Formula & Space group & Case & Functional & Remark & Result & lab value \\
\hline
CuAgGeS2Te & Cm & +1.5% biaxial strain in the (010) plane & r²SCAN & - & computed smallest direct gap 0.453 eV & - \\
ruthenium monosilicide & Immm & - & PBEsol & - & formation energy -0.64 eV/atom & RuSi (phase not stated): formation enthalpy = -84.5 kJ/mol, or -0.438 eV/atom (298 K) \\
SrMgNI & P-6m2 & - & GLLB-SC & - & hole mass (harmonic mean over directions) 0.529 m_e & - \\
Ag2GeS3SeZn & Cm & - & r²SCAN & without LO-TO splitting & highest zone-center phonon 367 cm-1 & - \\
molybdenum vanadium carbide Mo2VC & P63/mmc & constrained to the Ti2VC lattice & r²SCAN & - & mean distance to the nearest neighbour 2.292 Å; mean distance from the Mo site to its 3 nearest neighbours 2.109 Å & - \\
Ag8F6S & R-3 & - & r2SCAN+rVV10 & - & volume 15.6 Å³/atom & - \\
Zr-Au-Ag compound Zr2AuAg & P4/mmm & - & HSE06 & - & computed band gap 0.00 eV & - \\
WMoCrC3 & P-6 & - & PBEsol & - & lowest optical phonon at the zone centre (negative if imaginary) 231.9 cm⁻¹ & - \\
K2RhO2F & P-3m1 & - & r2SCAN+D3(BJ) & without LO-TO splitting & highest zone-center phonon 522 cm-1 & - \\
ordered Zn0.25Cd0.75S0.25Se0.5Te0.25 & Cm & uniaxial [010] strain of +1% & PET-OMat-S (machine-learned potential) & without LO-TO splitting & highest zone-center phonon 249 cm-1 & - \\
CN3Nb4 & Pm & - & HSE06 & - & density of states within about 0.2 eV of the Fermi level 0.312 states/eV per atom & - \\
AgAsCaO4 & Cmcm & - & r2SCAN+D3(BJ)-ATM & - & volume 13.7 Å³/atom & - \\
LuNbO2S2 & C2 & - & r²SCAN & - & hole mass (harmonic mean over directions) 0.781 m_e; highest zone-centre vibration of the computed cell 738.0 cm⁻¹ & - \\
ordered Ba2Zn0.5Cd0.5 & Cmmm & ε_biax = -4.5% in the (001) plane & PET-OMat-S (machine-learned potential) & without LO-TO splitting & highest zone-center phonon 104 cm-1 & - \\
Au-Pd compound AuPd2 & I4/mmm & - & BEEF-vdW & - & computed band gap 0.00 eV & - \\
sodium silver iodide Na4AgI5 & Immm & - & HSE06 & - & lattice constant a 4.528 Å; lattice constant b 6.431 Å; lattice constant c 22.66 Å; density 4.199 g/cm³; mean distance to the nearest neighbour 3.171 Å & - \\
anatase TiO2 & I41/amd & - & HSE06 & - & computed band gap 3.62 eV & band gap = 3.2 eV (anatase, bulk value) \\
CdF2I2Rb2 & I4/mmm & - & PBEsol & - & bulk modulus 17 GPa & - \\
wurtzite zinc monosulfide & P63mc & under an applied pressure of 4 GPa & r²SCAN & - & volume 18.7 Å³/atom & ZnS (P63mc) at ambient pressure: volume = 19.81 Å³/atom (diffraction) \\
Ag-Ni-In compound Ag3NiIn2 & Pm & - & SevenNet-0 (machine-learned potential) & - & volume 18.1 Å³/atom & - \\
Al-Y-Pd compound AlYPd2 & P4/mmm & constrained to the MgYPd2 lattice & r²SCAN & - & mean distance to the nearest neighbour 2.827 Å; mean distance from the Al site to its 8 nearest neighbours 2.770 Å & - \\
BiHgOSe & C2 & - & r²SCAN & - & lowest optical phonon at the zone centre (negative if imaginary) 15.89 cm⁻¹; mean electronic relative permittivity 9.869; long-wavelength refractive index (mean over directions) 3.142 & - \\
zincblende cadmium monosulfide & - & - & PET-MAD-S 1.6 (machine-learned potential) & - & mean lattice thermal conductivity at 300 K 15.26 W/(m K); mean lattice thermal conductivity at 300 K with a single isotope of each element 16.08 W/(m K) & CdS (wurtzite, P63mc): thermal conductivity = 0.16 W/(cm K) (298 K) \\
Freon 12 & Fdd2 & - & r2SCAN+D3(BJ)-ATM & - & volume 19.7 Å³/atom & - \\
CdMg2Se4Te2Zn3 & Cm & - & r²SCAN & - & formation energy -0.86 eV/atom & - \\
ordered Sc0.25Ga0.25Al0.5N & Pmm2 & - & PET-OMat-S (machine-learned potential) & - & volume 11.9 Å³/atom & - \\
Ga6SSb3Se2 & C2/m & - & PBEsol & - & density of states within about 0.4 eV of the Fermi level 0.379 states/eV per atom; highest zone-centre vibration of the computed cell 174.6 cm⁻¹ & - \\
SrLaF5 & C2/c & - & HSE06 & - & formation energy -4.18 eV/atom & - \\
Pd3Cu & I4/mmm & - & r2SCAN+SOC & - & volume 14.1 Å³/atom & - \\
ordered ZnS0.25Se0.25Te0.5 & Cm & uniaxial [010] strain of +3% & HSE06 & - & longest distance from Te to its first shell of neighbours 2.663 Å; mean transverse strain -0.832 % & - \\
silver indium zirconium selenide AgInZrSe3 & P21/m & - & SCAN+rVV10 & - & formation energy -0.86 eV/atom & - \\
Zn5S3SeTe & R3m & - & MACE-MPA-0 (machine-learned potential) & - & lowest optical phonon at the zone centre (negative if imaginary) 32.56 cm⁻¹ & - \\